When Ba2 O1 Te1 (R3̄m) is calculated with GW (G0W0 from PBE), the calculated smallest direct gap is 2.623 eV. In experiments on Ba2 O1 Te1 (P4/nmm), the band gap is 2.93 eV (single crystal, optical absorption edge).

When Ni3 Sb1 (P6₃/mmc) (+1.5% biaxial strain in the (0001) plane) is calculated with DFT (LDA), the V/N is 12 Å³ per atom. When unstrained Ni3 Sb1 (Pmmn) is measured, the volume is 13.02 Å³/atom (diffraction).

We ran GLLB-SC on a sheet of Sb1 Sc1 Se1 Te2 (+4% biaxial strain in its plane) and found that its mh* (harmonic average over directions) is 0.557 mₑ.

We ran PET-OMAD-S (machine-learned potential) on Al1 In1 P1 Sb1 (R3m) and found that its V/N is 27 Å³ per atom.

When strontium hafnium oxide (Imma) is calculated with DFT-PBEsol (remark: doubtful), the mh* (harmonic average over directions) is 2.181 mₑ.

When Co1 Hf2 Ni1 Si2 (R3m) is calculated with DFT (LDA), the magnetization M is 0.0 μB/atom.

When Cd1 S4 Sc2 (I4̄) (on the lattice of CdAl2S4) is calculated with SCAN, the calculated band-gap energy is 2.5 eV. Measurements on unstrained Cd1 S4 Sc2 (spinel, Fd-3m) find an optical gap of 2.3 eV (optical absorption).

When C5 Ge1 Pb6 (P3m1) is calculated with AM05 (remark: doubtful: it includes the strain energy of another functional's geometry), the formation enthalpy is 1.4 eV/atom.

We ran DFT-r2SCAN on matlockite (PbFCl) (P4/nmm) (at 4 GPa) and found that its relative change in volume ΔV/V0 is -5.865 %.

We ran DFT-r2SCAN on B4 Fe2 Mo1 (Immm) (+2.25% biaxial strain in the (100) plane) and found that its mean density of states in a window of roughly ±0.2 eV centred on EF is 0.513 states/eV per atom, its spin polarization P close to the Fermi level is -20.27 % and its maximum site-projected spin moment is 1.580 μ_B.

We ran DFT-PBEsol on AlB2-type scandium diboride (P6/mmm) (+1% uniaxial strain along [11-20]) and found that its calculated band-gap energy is 0.0 eV. In experiments on unstrained ScB2 (P6/mmm), the band gap is 0 eV (a metal, no gap).

When CoSi (Fm-3m) is calculated with GFN1-xTB (tight binding), the V/N is 13 Å³ per atom.

When magnesium silicon arsenide (Pna2₁) is calculated with DFT (LDA), the formation enthalpy is -0.3 eV/atom.

When Au1 Pb4 Pd1 (I422) (+2.4% biaxial strain in the (001) plane, other dimensions held) is calculated with DFT-PBE, the mean density of states in a window of roughly ±0.2 eV centred on EF is 0.485 states/eV per atom and the average in-plane normal stress (+ tensile, − compressive) is 2.663 GPa.

When monoclinic InSe (C2/m) (+2.25% biaxial strain in the (010) plane) is calculated with PBE+D3(BJ) (remark: without LO-TO splitting), the top zone-centre optical mode is 200 cm⁻¹. Measurements on unstrained InSe (γ (3R), R3m) find a highest zone-centre phonon of 225 cm⁻¹ (single crystal, A1 nonpolar mode, Raman scattering).

When SbBP2 (P3m1) is calculated with PET-MAD-S 1.6 (machine-learned potential), the V/N is 20 Å³ per atom.

When GaS (R-3m) is calculated with SevenNet-0+D3(BJ) (machine-learned potential), the V/N is 22 Å³ per atom. As measured, GaS (P63/mmc) has a volume of 21.57 Å³/atom (diffraction).

We ran DFT-PBE on Cu2 O3 Sr1 (Cmmm) (-2% biaxial strain in the (001) plane) and found that its V/N is 13 Å³ per atom.

When Hf1 O8 Ti3 (Cm) is calculated with GFN1-xTB (tight binding) (remark: doubtful), the mh* (harmonic average over directions) is 3.758 mₑ.

We ran PET-OMat-S+D3(BJ) (machine-learned potential) on Mo1 Se1 Te1 (P6̄m2) (+2% biaxial strain in the (0001) plane) and found that its strain energy is 9.382 meV atom⁻¹ and its average in-plane normal stress (+ tensile, − compressive) is 3.462 GPa.

When NaAgCl2 (P4/mmm) is calculated with GW (G0W0 from PBE), the calculated smallest direct gap is 5.297 eV.

We ran DFT-PBE on Co6 Nb1 Ta1 (P4/mmm) (at 8 GPa) and found that its relative change in volume ΔV/V0 is -3.030 %.

We ran DFT-PBE on CaPbTi2O6 (P4/mmm) (remark: doubtful: it includes the strain energy of another functional's geometry) and found that its formation enthalpy is -2.7 eV/atom.

When D023 zirconium trialuminide (at 10 GPa) is calculated with DFT-PBEsol, the V/N is 16 Å³ per atom. In the lab, ZrAl3 (I4/mmm) at ambient pressure shows a volume of 17.28 Å³/atom (diffraction).

When Cl6 Li1 Lu1 Rb2 (R3̄m) is calculated with DFT-HSE06, the calculated band-gap energy is 6.6 eV.

When In3GaN4 (P3m1) (+2.4% biaxial strain in the (10-10) plane) is calculated with CHGNet 0.3.0 (machine-learned potential), the strain energy is 8.142 meV atom⁻¹ and the average in-plane normal stress (+ tensile, − compressive) is 3.613 GPa.

We ran DFT-PBE on Nb1 O8 Ti1 V2 (C2/m) (-0.5% biaxial strain in the (010) plane) and found that its lattice constant a is 9.295 Å, its lattice constant b is 5.938 Å, its unit-cell edge length c is 4.649 Å, its mass density is 4.797 g/cm3, its average nearest-neighbour interatomic distance is 1.962 Å and its minimum first-shell distance around V is 1.955 Å.

We ran DFT-PBEsol on CuAu-ordered InGaSb₂ (P4̄m2) (remark: doubtful) and found that its arithmetic mean of the Voigt and Reuss shear moduli is 20.40 GPa, its E_VRH is 53.41 GPa, its c11 is 70.58 GPa, its c12 is 33.67 GPa, its c13 is 35.40 GPa and its c33 is 69.82 GPa.

We ran DFT-HSE06 on Nb2 O10 P1 V1 (Pm) and found that its calculated smallest direct gap is 2.378 eV.

When N8 Si5 Zr1 (I4̄) (+1.6% uniaxial strain along [100]) is calculated with DFT-PBE, the strain energy is -0.455 meV atom⁻¹ and the uniaxial stress (tension positive) is -0.033 GPa.

We ran DFT-PBE on Dy1 Ni1 P1 (P6₃/mmc) and found that its lattice constant a is 3.897 Å and its unit-cell edge length c is 15.38 Å.

We ran GLLB-SC on Ag1 O1 Rb1 (I4/mmm) (-1% biaxial strain in the (100) plane) (remark: doubtful) and found that its mh* (harmonic average over directions) is 3.663 mₑ.